compound, symmetry, measured, functional, result
NaCl-type MgSe, -, "bulk modulus 62.8 GPa (powder, energy-dispersive X-ray diffraction under pressure)", HSE12, bulk modulus K 67 GPa
Sr2RuFeO6, "C2/m, #12", -, HSE06 hybrid DFT, calculated largest energy gap near the Fermi level 1.471 eV; calculated energy of the lowest unoccupied state relative to the highest occupied state 1.471 eV; highest spin moment of any atom 4.179 μB